## monoclinic In₃GaTeSe₃ (space group Cm), Br_Te center (next to 3 In), sublattice concentration 1/6
SOGGA11 results
calculated maximum gap around the Fermi energy: 0.702 eV
calculated HOMO-LUMO gap: 0.000 eV

## Ge4SSeTe2 (space group R3m), neutral Te vacancy (site 1 of 2), 32-atom cell
rev-vdW-DF2 results
calculated maximum gap around the Fermi energy: 0.345 eV
calculated HOMO-LUMO gap: 0.345 eV

## scheelite-type calcium molybdate (space group I4₁/a)
HISS results
calculated maximum gap around the Fermi energy: 5.897 eV
calculated HOMO-LUMO gap: 5.897 eV
experimental value: band gap 3.79 eV (tetragonal scheelite, powder, UV-vis diffuse reflectance)

## rhombohedral bismuth(III) selenide (space group R3̄m)
hybrid DFT (HSE06) results
calculated maximum gap around the Fermi energy: 0.830 eV
calculated HOMO-LUMO gap: 0.830 eV
experimental value: band gap 0.28 eV (tetradymite type)

## alpha-Ga₄GeO₈ (space group C2/m)
DD-RSH-CAM results
calculated maximum gap around the Fermi energy: 6.065 eV
calculated HOMO-LUMO gap: 6.065 eV

## orthorhombic RbKAuP (space group Ama2), Rb_Au× center, 32-site supercell
hybrid DFT (HSE06) results
calculated maximum gap around the Fermi energy: 1.327 eV
calculated HOMO-LUMO gap: 1.327 eV

## monoclinic Ga₃Al₃N₂P₄ (space group Pm), Pb_Ga center (next to 3 N), sublattice concentration 1/6
hybrid DFT (HSE06) results
calculated maximum gap around the Fermi energy: 0.393 eV
calculated HOMO-LUMO gap: 0.000 eV

## Na3PuO4 (space group Fmmm)
hybrid DFT (HSE06) results
calculated maximum gap around the Fermi energy: 2.466 eV
calculated HOMO-LUMO gap: 2.466 eV
maximum atom-resolved spin moment: 3.335 μB

## Cd3Zn2SeTe4 (space group R3m), neutral Te vacancy (site 3 of 4), 40-atom cell
DFT (r2SCAN) results
calculated maximum gap around the Fermi energy: 1.153 eV
calculated HOMO-LUMO gap: 1.153 eV

## hexagonal boron nitride (space group P6̄m2), Au_B center (site 1 of 2), Au doping level: 5.56%
DSH results
remark: doubtful
calculated maximum gap around the Fermi energy: 3.083 eV
experimental value: undoped BN (P-6m2): optical gap 6.04 eV (deep-UV cryogenic micro-photoluminescence of the exciton)

## triclinic K₂Cu₃Se₄O₁₂ (space group P1̄), P_O center (site 5 of 6), sublattice concentration 1/24
DFT (r2SCAN) results
calculated maximum gap around the Fermi energy: 1.529 eV
calculated HOMO-LUMO gap: 0.638 eV

## Y2MnZrS6 (space group R3), neutral S interstitial, 30-atom cell
DFT-PBEsol results
calculated maximum gap around the Fermi energy: 0.623 eV
calculated HOMO-LUMO gap: 0.623 eV

## double perovskite strontium yttrium tantalate, vanadium replacing Ta, sublattice concentration 1/4
DFT-PBEsol results
calculated maximum gap around the Fermi energy: 2.128 eV
calculated HOMO-LUMO gap: 2.128 eV
experimental value: undoped Sr2YTaO6 (P21/c): band gap 4.7 eV (powder, diffuse reflectance)

## monoclinic GaAlPSb (space group Pm), N_P center (site 1 of 2), sublattice concentration 1/8
PBE0 results
remark: doubtful
calculated maximum gap around the Fermi energy: 1.230 eV
calculated HOMO-LUMO gap: 1.230 eV

## monoclinic InAl₅Sb₆ (space group Pm), Sn_Sb center (site 3 of 6), Sn doping level: 8.33%
DFT-PBEsol results
calculated maximum gap around the Fermi energy: 0.788 eV
calculated HOMO-LUMO gap: 0.000 eV

## orthorhombic tantala (space group Cmmm), Mg_Ta center, sublattice concentration 1/8
hybrid DFT (HSE06) results
remark: doubtful
calculated maximum gap around the Fermi energy: 1.619 eV
experimental value: undoped Ta2O5 (phase not stated): band gap 3.9 eV